First-principles data

At the DFT-LDA level, Li2LaAlO4 (space group I-42m) shows an atomic volume of 10.8 A^3/atom.
At the PET-OMat-S (machine-learned potential) level, PdNi2Al (space group P4/mmm) (pressurized to 2.5 GPa) shows an atomic volume of 12.3 A^3/atom.
According to r2SCAN+rVV10, Si2I (space group R-3m) has an atomic volume of 26.7 A^3/atom.
At the GFN1-xTB (tight binding) level, CoSi2 (space group Cmce) shows an atomic volume of 13.3 A^3/atom. As measured, CoSi2 (Fm-3m) has a volume of 12.87 Å³/atom (diffraction).
At the r2SCAN meta-GGA level, Y4PSbBi2 (space group P2/m) shows an atomic volume of 28.8 A^3/atom.
According to SevenNet-l3i5 (machine-learned potential), ErPdSn (space group P-62m) has an atomic volume of 21.6 A^3/atom.
At the DFT (PBEsol) level, ZrNbN2 (space group P-6) shows an atomic volume of 12.0 A^3/atom.
According to WC, BaSrTe2 (space group P4/mmm) (-1% [001] uniaxial strain) has an atomic volume of 38.8 A^3/atom.
At the DFT (PBEsol) level, Ba4PtP (space group P2/m) (-1% equibiaxial strain in (010)) shows an atomic volume of 45.0 A^3/atom.
According to r2SCAN+D3(BJ)-ATM, CBiO3 (space group R-3m) has an atomic volume of 13.5 A^3/atom.
At the r2SCAN meta-GGA level, Sn4PbSi3 (space group R3m) shows an atomic volume of 29.9 A^3/atom.
According to MS-PBEl, AlB3N3P (space group R3m) has an atomic volume of 8.6 A^3/atom.
At the HSE06 hybrid DFT level, YV2Ga2 (space group I4/mmm) (pressurized to 15 GPa) shows an atomic volume of 15.7 A^3/atom.
At the rSCAN level, KLiMgTe2 (space group I-4m2) shows an atomic volume of 31.2 A^3/atom.
At the HSE06 hybrid DFT level, AgPt (space group P4/mmm) (superlattice, 3/3 stacking) shows an atomic volume of 16.2 A^3/atom.
At the HSE06 hybrid DFT level, Zr2WRh (space group P4/mmm) shows an atomic volume of 18.0 A^3/atom.
At the DFT (PBEsol) level, Pb3Hg2Se5 (space group R3m) shows an atomic volume of 34.1 A^3/atom.
According to PET-OMat-S (machine-learned potential), CrNi4 (space group I4/m) has an atomic volume of 10.8 A^3/atom.
At the HISS level, AuAg2Zn (space group P4/mmm) shows an atomic volume of 16.8 A^3/atom.
At the HSEsol level, Co9Al2Ga (space group Immm) (remark: doubtful: the cell isn't fully relaxed) shows an atomic volume of 11.4 A^3/atom.
According to DFT (PBEsol), YRuCu (space group Imma) (+2% equibiaxial strain in (001)) has an atomic volume of 16.8 A^3/atom.
At the PET-OMat-S (machine-learned potential) level, CoAl4 (space group R-3m) shows an atomic volume of 14.7 A^3/atom.
According to optPBE-vdW, HgAuBi2As2 (space group Pm) has an atomic volume of 27.5 A^3/atom.
At the HSE06 hybrid DFT level, MgSnTe2 (space group R-3m) (pressurized to 1 GPa) shows an atomic volume of 28.6 A^3/atom.
According to PET-OMat-S+D3(BJ) (machine-learned potential), NaLi2Sb (space group Fm-3m) has an atomic volume of 18.3 A^3/atom.
According to HSE06 hybrid DFT, MgCd2ZnO4 (space group R3m) has an atomic volume of 14.0 A^3/atom.
At the rSCAN level, ScInN2 (space group P-4m2) shows an atomic volume of 15.0 A^3/atom.
According to HSE06 hybrid DFT, Gd5YAg4Al2 (space group I4/mmm) has an atomic volume of 24.7 A^3/atom.
According to DFT-LDA, MgAl (space group P4/mmm) has an atomic volume of 18.7 A^3/atom.
According to r2SCAN meta-GGA, SrSbN (space group P2_1/m) has an atomic volume of 24.1 A^3/atom.
At the r2SCAN meta-GGA level, Cs2NiF5 (space group P4/mmm) shows an atomic volume of 20.8 A^3/atom.
At the DFT (PBEsol) level, LaCu2Ni3 (space group P6/mmm) shows an atomic volume of 14.2 A^3/atom.